Crystal & Space group & System & Method & Remark & Result & experimental value \\
\hline
Ir10Cu2Au16Be12Cd2Al3 & #8 & - & r2SCAN meta-GGA & - & rigidity modulus 60 GPa; Young's modulus 161 GPa & - \\
Tl2MgO4 & P4122 & (001) surface & r2SCAN meta-GGA & may be polar & specific surface energy 1.18 J/m² & - \\
LaPrNi8Ru2 & #21 & - & r2SCAN meta-GGA & - & crystal density 8.91 g/cm3; signed distance to the hull of all other phases (positive above) 55 meV per atom; total DOS at the Fermi energy 0.85 per eV per atom & - \\
PtN2 & #205 & - & r²SCAN+rVV10 & - & bulk elastic modulus 332 GPa & bulk modulus = 354 GPa (X-ray equation of state) \\
CuGa3O6 & #8 & - & r²SCAN+U & - & maximum atomic magnetic moment μ_max 1.02 μB; saturation magnetization 0.00 T; energy of the lowest non-ferromagnetic order relative to the ferromagnetic state -5 meV per magnetic atom & - \\
Pt5AlSi & #123 & - & DFT (PBEsol) & - & crystal density 16.41 g/cm3; total DOS at the Fermi energy 0.45 per eV per atom & - \\
RuOF2 & C2/c & - & a learned potential, on slabs that it relaxed and DFT didn't & - & ⟨γ⟩_Wulff (MLIP-relaxed slabs, not DFT-relaxed) 1.12 J/m²; relative area of the predominant {hkl} family on the equilibrium crystal shape (ECS), from MLIP-optimized slabs without DFT reoptimization 23 %; flatness of the Wulff polyhedron based on surface slabs relaxed only with a machine-learned force field 1.09; elongation of the Wulff polyhedron based on surface slabs relaxed by a machine-learned force field instead of DFT 1.1; Wulff shape sphericity (MLIP-relaxed slabs, no DFT relaxation) 0.96 & - \\
PbV2O7 & #163 & - & r2SCAN meta-GGA & - & formation energy -2.03 eV atom⁻¹ & - \\
Cs2Cd3Te4 & #72 & Sb incorporated on the Te sublattice (SbTe) & r²SCAN+rVV10, against HSE06's band edges & - & donor depth below E_c 1.77 eV; acceptor ionisation energy (E_A − E_V) 0.85 eV; distance of the deepest charge transition level from the closer band edge 0.85 eV; acceptor-related emission peak energy 1.23 eV; classical barrier for nonradiative carrier capture 0.90 eV & - \\
As2S5(011) & #43 & - & r²SCAN+rVV10 & - & specific surface energy 0.24 J/m² & - \\
W8SnBi & #107 & - & r²SCAN+rVV10 & - & net magnetic moment μ 0.00 μB per atom & - \\
NaNbN2(101) & #122 & - & the study of adsorption in HSE06+D4 (starting from r²SCAN's structures) & - & adsorption energy of hydrogen from HSE06 with the D4 dispersion correction -2.24 eV & - \\
YBiFeCrO6 & Pc & - & HSE06 hybrid DFT & - & maximum atomic magnetic moment μ_max 4.00 μB; saturation magnetization 0.20 T; energy of the lowest non-ferromagnetic order relative to the ferromagnetic state -26 meV per magnetic atom & - \\
TmLu3Al8 & #156 & - & r2SCAN meta-GGA & - & formation energy -0.54 eV atom⁻¹ & - \\
Rh2In2Sn & #164 & - & r2SCAN meta-GGA & - & cell volume per atom 19.1 Å^3/atom & - \\
SnSbSe2I & #150 & - & HSE06 hybrid DFT & - & calculated bandgap energy 1.10 eV & - \\
double perovskite La2ZnTiO6 & - & - & r2SCAN meta-GGA & - & formation energy -3.27 eV atom⁻¹ & - \\
V15AlB16 & #25 & dilute limit of Al doping & r2SCAN meta-GGA & - & enthalpy of solution of the dopant 0.83 eV; E_sol(dopant) at the solubility limit 0.88 eV; dopant relaxation volume 0.9 Å³; binding energy E_bind between a dopant atom and a vacancy 0.48 eV & - \\
Zr2GeSi3(102) & #38 & - & the study of adsorption in HSE06+D4 (starting from r²SCAN's structures) & on one of two sides that nearly tie & adsorption energy of nitrogen from HSE06 with the D4 dispersion correction -1.13 eV; HSE06-D4 adsorption energy of H relative to that of N 0.45 eV & - \\
Zr2Au3Al4 & Cmce & (101) surface & RPBE & - & E_ads(O) from RPBE -2.63 eV & - \\
AgAlSi2As4 & I-4 & - & HSE06 hybrid DFT & - & calculated min. direct gap 1.44 eV; crystal density 4.57 g/cm3 & - \\
Hf4ZnPb2 & #65 & - & r²SCAN+rVV10 & - & crystal density 12.36 g/cm3; atomization energy per atom 5.05 eV atom⁻¹; total DOS at the Fermi energy 0.734 per eV per atom & - \\
YTa26C27 & #225 & - & r2SCAN meta-GGA & - & crystal density 14.01 g/cm3; signed distance to the hull of all other phases (positive above) 8 meV per atom; atomization energy per atom 8.39 eV atom⁻¹; total DOS at the Fermi energy 0.29 per eV per atom & - \\
Ta14HgTe2Se2 & #115 & - & r²SCAN+rVV10 & - & net magnetic moment μ 0.00 μB per atom & - \\